{"formula": "Ti2NbMoAl12", "sg": "P4/mmm", "xc": "PET-OMat-S (machine-learned potential)", "elastic modulus C44 [GPa]": 90.95, "ν_H": 0.207, "longitudinal acoustic velocity (polycrystalline average) [km s⁻¹]": 7.458, "shear sound speed (polycrystalline) [km s⁻¹]": 4.534, "Debye temperature (elastic) [K]": 596.1}
{"formula": "Si6C5Ge", "sg": "Cm", "case": "(001) biaxial strain, ε = +1%", "xc": "PET-OMAD-S (machine-learned potential)", "E_strain [meV per atom]": 3.220, "half-trace of the in-plane stress tensor (compression negative) [GPa]": 4.288}
{"formula": "Cr3PbP", "sg": "P-421m", "xc": "GGA-PBEsol", "remark": "doubtful", "calculated bandgap energy [eV]": 0.00}
{"formula": "W2MoReTe8", "sg": "Pm", "case": "(001) biaxial strain, ε = -1.6%", "xc": "GGA-PBE", "density of states N(E) averaged over approximately E_F ± 0.4 eV [states/eV per atom]": 0.337}
{"formula": "SnSiGe2", "sg": "P3m1", "xc": "r2SCAN meta-GGA", "remark": "doubtful: it includes the strain energy of another functional's geometry", "ΔH_f [eV per atom]": 0.11}
{"formula": "Sr2ZrSnO6", "sg": "P4/mbm", "xc": "SevenNet-l3i5 (machine-learned potential)", "volume [A^3/atom]": 14.1}
{"formula": "TiSiC2", "sg": "P3m1", "xc": "SevenNet-l3i5 (machine-learned potential)", "elastic modulus C44 [GPa]": 19.13, "ν_H": 0.368, "longitudinal acoustic velocity (polycrystalline average) [km s⁻¹]": 7.826, "shear sound speed (polycrystalline) [km s⁻¹]": 3.576, "Debye temperature (elastic) [K]": 529.1}
{"formula": "CsCl-type LiPd", "sg": "Pm-3m", "xc": "GGA-PBE", "volume [A^3/atom]": 13.4, "measured": "volume = 13.19 Å³/atom (diffraction)"}